TM run on WTi2Se6 [P-31m] finished: volume = 21.3 Å³/atom
LDA run on ThSi2-type YSi2 [I41/amd] finished: volume = 18.3 Å³/atom; vs measured: YSi2 (P6/mmm): volume 17.71 Å³/atom (diffraction)